First-principles data

Compound & Symmetry & System & Method & Volume [Å³ per atom] & experimental value \\
\hline
CsCl-type MgPd & #221 & - & DFT (PBE) & 16.3 & volume = 15.78 Å³/atom (diffraction) \\
Cs2NaAuCl6 & #139 & (110)-plane biaxial strain: +1.2% & MACE-MPA-0+D3(BJ) (machine-learned potential) & 30.8 & - \\
Pd2Ge & #194 & - & DFT (PBE) & 15.3 & - \\
Tl2NiF5 & Cmcm & - & PBE+U & 16.5 & - \\